Simulation summary

r²SCAN+U run on CaInNpCl6 (space group P-31c) finished: net magnetic moment = 0.44 μB per atom
r²SCAN run on Cs2Rb2RhO4 (space group C2/m) finished: net magnetic moment = 0.00 μB per atom
r²SCAN+U run on CaO₁₄P₄V₃ (space group P2₁/c) finished: net magnetic moment = 0.00 μB per atom
r²SCAN+U run on MoO₁₁P₃Si (space group R-3c) finished: net magnetic moment = 0.00 μB per atom
r²SCAN run on CuFeAlSe4 (space group P4122) finished: net magnetic moment = 0.00 μB per atom
r²SCAN+rVV10 run on AgGd₂RbS₄ (space group Cmcm) finished: net magnetic moment = 0.00 μB per atom
r²SCAN+rVV10 run on Cl₄FPu (space group I4/m) finished: net magnetic moment = 0.00 μB per atom
r²SCAN+U run on Lu₂MgO₆W (space group P1) finished: net magnetic moment = 0.00 μB per atom
r²SCAN run on FePt₅ (space group P4/mmm) finished: net magnetic moment = 0.78 μB per atom
r²SCAN run on MnPt₉Sb₂ (space group P4/mmm) finished: net magnetic moment = 0.44 μB per atom
r²SCAN run on ScFeCo4 (space group F-43m) finished: net magnetic moment = 1.48 μB per atom
r²SCAN run on CrH₆KRb₂ (space group Fm-3m) finished: net magnetic moment = 0.00 μB per atom
r²SCAN+U run on CoGa₃Li₃O₈ (space group R-3m) finished: net magnetic moment = 0.00 μB per atom
r²SCAN+U run on Cr₂O₉Sr₃Ti (space group C2) finished: net magnetic moment = 0.00 μB per atom
r²SCAN+rVV10 run on EuSrTe₂ (space group R-3m) finished: net magnetic moment = 1.75 μB per atom
r²SCAN+U run on FeO₄Se (space group Cmcm) finished: net magnetic moment = 0.00 μB per atom
r²SCAN run on Bi₂MoO₈Pa (space group Cmmm) finished: net magnetic moment = 0.00 μB per atom
r²SCAN run on BMn (space group Cmcm) finished: net magnetic moment = 1.04 μB per atom [expt.: saturation moment per atom = 0.77 μB (10 K, vibrating-sample magnetometry)]
r²SCAN run on Ba4Zn (space group Pm-3m) finished: net magnetic moment = 0.10 μB per atom
r²SCAN run on NiPt₆Zn (space group P4/mmm) finished: net magnetic moment = 0.00 μB per atom
r²SCAN run on AlAsCuO (space group P4/nmm) finished: net magnetic moment = 0.00 μB per atom
r²SCAN run on C₂GaMn₄P (space group P-6m2) finished: net magnetic moment = 0.00 μB per atom
r²SCAN+rVV10 run on As₂Au₃F₁₈ (space group P2₁/c) finished: net magnetic moment = 0.00 μB per atom
r²SCAN+U run on Cu₆GdNaO₈ (space group Pm-3) finished: net magnetic moment = 0.00 μB per atom